DFT results

When Cs3MnI5 (I4/mcm) is calculated with DFT-PBEsol, the largest local magnetic moment (spin contribution) is 4.309 μB.
When Fe₂USi₂ (100) (#139) (3.9 Å slab) is calculated with DFT-PBEsol, the largest local magnetic moment (spin contribution) is 0.000 μB.
We ran HSE06+D3 on VMg₂I₆ (#162) and found that its largest local magnetic moment (spin contribution) is 2.672 μB.
We ran B3PW91 on a neutral vacancy on the antimony sublattice (next to 8 Cs and 3 Rb) in KRbCs₄Sb₂ (#187) (32-atom host supercell) and found that its largest local magnetic moment (spin contribution) is 0.009 μB.
We ran DFT (r2SCAN) on chromium incorporated on the silver sublattice in silver aluminum oxide (AgAlO₂) (#194) (1/8 substitution) (remark: doubtful) and found that its largest local magnetic moment (spin contribution) is 3.476 μB.
When a neutral tantalum antisite on the aluminum site in AlFe₂Ta (#123) (32-atom host supercell) is calculated with DFT (LDA), the largest local magnetic moment (spin contribution) is 0.001 μB.
When FeCa₄O₅ (100) (#87) (11.0 Å slab) is calculated with hybrid DFT (HSE06), the largest local magnetic moment (spin contribution) is 3.585 μB.
When BiIn₂IrO₈ (010) (#65) (3.5 Å slab) is calculated with DFT (r2SCAN) (remark: not the ground state), the largest local magnetic moment (spin contribution) is 0.812 μB.
We ran hybrid DFT (HSE06) on VTl₂Cl₅F (#107) and found that its largest local magnetic moment (spin contribution) is 1.005 μB.
We ran mBEEF on spinel nickel germanate and found that its largest local magnetic moment (spin contribution) is 1.667 μB. Experimentally, it has an ordered moment of 2.2 μB (cubic, for Ni, 4.2 K).
When Cu₃Ag₂F₈ (#12) is calculated with DFT (r2SCAN), the largest local magnetic moment (spin contribution) is 0.779 μB.
When molybdenum incorporated on the titanium sublattice in geikielite (magnesium metatitanate) (#148) (1/8 substitution) is calculated with DFT (r2SCAN) (remark: doubtful: the result may have an error that comes from the set-up or the analysis), the largest local magnetic moment (spin contribution) is 1.133 μB.
We ran HISS on Cu₃Gd₃Sb₄ (#220) and found that its largest local magnetic moment (spin contribution) is 7.077 μB.
We ran HSE06+D3 on a free-standing 2D crystal of nickel phosphorus triselenide (NiPSe₃) (#148) (2 layers thick) (remark: not the ground state) and found that its largest local magnetic moment (spin contribution) is 1.480 μB.
When nitrogen incorporated on the oxygen sublattice (3-fold site) in antarcticite (CaH₁₂O₆Cl₂) (1/12 substitution) is calculated with DFT-PBEsol (remark: doubtful: the result may have an error that comes from the set-up or the analysis), the largest local magnetic moment (spin contribution) is 0.310 μB.
When bismuth incorporated on the selenium sublattice in InAg₂BSe₄ (#82) (1/16 substitution) is calculated with DFT (r2SCAN) (remark: doubtful: differences from other cells or methods may come from unequal k-meshes, smearings or other settings), the largest local magnetic moment (spin contribution) is 0.163 μB.
We ran rVV10 on a free-standing 2D crystal of copper(III) fluoride (CuF₃) (#12) (1L) and found that its largest local magnetic moment (spin contribution) is 1.099 μB.
When NbEuNaKO₅ (#129) is calculated with DFT-PBEsol, the largest local magnetic moment (spin contribution) is 6.087 μB.
When Cl substituting for S (site 1 of 4) in Zr2TiVS8 (P-3m1) (1 in 24) is calculated with r2SCAN0 (remark: doubtful: the cells may differ in a second way, such as a distortion that only some of them made, so their differences needn't come from the stated change), the largest local magnetic moment (spin contribution) is 1.545 μB.
When Co₃Mn (112̄0) (#187) (4.9 Å slab) is calculated with hybrid DFT (HSE06) (remark: doubtful: the cells may differ in a second way, such as a distortion that only some of them made, so their differences needn't come from the stated change), the largest local magnetic moment (spin contribution) is 4.138 μB.
We ran optB86b-vdW+U on CrFrSe₂ (112̄0) (#166) (3.9 Å slab) and found that its largest local magnetic moment (spin contribution) is 3.525 μB.
We ran DFT (LDA) on CoMgLi₂F₆ (#146) and found that its largest local magnetic moment (spin contribution) is 2.645 μB.
When CoSrGe₂ (112̄0) (#166) (4.0 Å slab) is calculated with DFT-PBEsol, the largest local magnetic moment (spin contribution) is 0.000 μB.
We ran DFT-PBEsol on nickel incorporated on the tungsten sublattice in alpha-tungstic oxide (#130) (doped with 12.5% nickel) (remark: doubtful: the cells may differ in a second way, such as a distortion that only some of them made, so their differences needn't come from the stated change) and found that its largest local magnetic moment (spin contribution) is 0.762 μB.
We ran r2SCAN+rVV10 on CrAgSrTe₃ (#11) and found that its largest local magnetic moment (spin contribution) is 3.353 μB.
When MnCd₂SbO₆ (#12) is calculated with TASK (remark: not the ground state), the largest local magnetic moment (spin contribution) is 3.881 μB.
When W₄VO₁₂ (#139) is calculated with HSEsol, the largest local magnetic moment (spin contribution) is 1.951 μB.
When a neutral vacancy on the aluminum sublattice in Al₂Sc₃YN₆ (#10) (24-atom host supercell) is calculated with DFT (r2SCAN), the largest local magnetic moment (spin contribution) is 0.508 μB.
We ran HSEsol on WV3SeTe7 (Cm) and found that its largest local magnetic moment (spin contribution) is 1.438 μB.
When pyrochlore gadolinium stannate is calculated with DFT-PBEsol, the largest local magnetic moment (spin contribution) is 6.858 μB. When it is measured, the ordered moment is 6 μB (pyrochlore, for Gd, 0.1 K, powder neutron diffraction).
When ReMo₃S₇Te (#6) is calculated with HSE12s, the largest local magnetic moment (spin contribution) is 0.612 μB.
When InMnTiS3 (Cmcm) is calculated with hybrid DFT (HSE06) (remark: not the ground state; doubtful), the largest local magnetic moment (spin contribution) is 4.274 μB.